We ran TM on NaBrF2 (#194) and found that its mean electron effective mass is 0.76 m_e. When Ga3Zn (#187) (keeping the ZnAl3 lattice) is calculated with SCAN, the density of states within about 0.2 eV of the Fermi level is 0.312 states/eV per atom and the mean Fermi velocity is 13.27 10⁵ m/s. We ran HSE06 hybrid DFT on WCo3Al2 (P4/mmm) (+1.5% biaxial strain in the (001) plane) and found that its density of states within about 0.2 eV of the Fermi level is 0.174 states/eV per atom, its energy relative to the unstrained cell is 8.102 meV/atom and its mean in-plane stress, positive in tension is 7.319 GPa. When SnZnAg2Te4 (#82) is calculated with SOGGA, the elastic constant C44 is 21.90 GPa, the Poisson's ratio (Hill average) is 0.353, the longitudinal speed of sound in a polycrystal is 3.369 km/s, the transverse speed of sound in a polycrystal is 1.607 km/s and the elastic Debye temperature is 171.8 K. We ran PET-OMat-S (machine-learned potential) on IrRu (#187) and found that its volume is 14.1 Å³/atom. We ran HSE06 hybrid DFT on Al2B3N4As (#44) (keeping the Al2B3N4P lattice) and found that its computed smallest direct gap is 1.212 eV. When L12 Ni3Fe (Pm-3m) is calculated with AM05, the net magnetic moment is 1.18 μB/atom. Experiment gives Ni3Fe (Pm-3m) a saturation moment per atom of 1.2 μB (Cu3Au type, ordered, approximate). When CaFe2As2 (P-3m1) is calculated with r2SCAN meta-GGA (remark: not the ground state), the net magnetic moment is 1.23 μB/atom. When Rh2ZrSc (#225) is calculated with HSE06 hybrid DFT, the formation energy is -1.09 eV/atom. When HPbSeCl (#12) (biaxially strained by +3% in the (001) plane, cell otherwise fixed) is calculated with r2SCAN+rVV10, the mean distance to the nearest neighbour is 2.102 Å, the shortest distance from Pb to its first shell of neighbours is 2.735 Å and the longest distance from Pb to its first shell of neighbours is 2.929 Å. When RhRbCs2F6 (#148) (shear strain of +2.25% between the [11-20] and [0001] directions) is calculated with DD-r2SCANH, the computed band gap is 8.04 eV. We ran HSEsol on rutile-type ZrO2 (P42/mnm) (at 8 GPa) and found that its computed band gap is 5.34 eV. In experiments on ZrO2 (phase not stated) at ambient pressure, the band gap is 5.8 eV (indirect). We ran GGA-PBEsol on PNO (#9) (under biaxial strain of +3% in the (001) plane) and found that its energy relative to the unstrained cell is 4.902 meV/atom and its mean in-plane stress, positive in tension is 2.185 GPa. We ran r2SCAN meta-GGA on BiHgRbBr5Cl (#1) and found that its density is 4.489 g/cm³, its mean distance to the nearest neighbour is 2.825 Å, its lattice constant a is 7.260 Å, its lattice constant b is 7.298 Å, its lattice constant c is 7.430 Å and its mean distance from Br to its 2 nearest neighbours is 2.851 Å. When Tl2SiCl6 (#225) is calculated with N12, the volume is 26.0 Å³/atom. We ran r2SCAN meta-GGA on Al5P3As2 (#5) (keeping the Ga5P3As2 lattice) (remark: without LO-TO splitting) and found that its highest zone-center phonon frequency is 438 cm-1. We ran HSE06 hybrid DFT on Ga3AgSc2 (#25) (external pressure of 8 GPa) and found that its density of states within about 0.2 eV of the Fermi level is 0.410 states/eV per atom. When BiSc2O2 (#139) is calculated with GGA-PBEsol, the density of states within about 0.4 eV of the Fermi level is 0.132 states/eV per atom. We ran GGA-PBEsol on TiMoCu (P4/nmm) (+1.5% biaxial strain in the (100) plane) and found that its electron-phonon coupling constant λ is 0.258 and its electrons' mean free path at 300 K is 9.891 nm. When 2H-CuScO2 is calculated with HSE06 hybrid DFT, the computed smallest direct gap is 3.898 eV. In the lab, CuScO2 (3-layer polytype, R-3m) shows an optical gap of 3.88 eV (powder, UV-vis absorption spectra). We ran r2SCAN+rVV10 on NiCa2N2 (#12) and found that its volume is 14.8 Å³/atom. In the lab, NiCa2N2 (I4/mmm) shows a volume of 15.56 Å³/atom (297 K, diffraction). We ran HSE06 hybrid DFT on SrPbSn2O6 (R3) (+1.6% uniaxial strain along [0001]) and found that its computed band gap is 3.72 eV. We ran optB86b-vdW on AlHf4TiC2 (#187) and found that its density of states within about 0.2 eV of the Fermi level is 0.413 states/eV per atom. When In2Sr2O2Te3 (#12) is calculated with SevenNet-l3i5 (machine-learned potential), the bulk modulus is 32 GPa.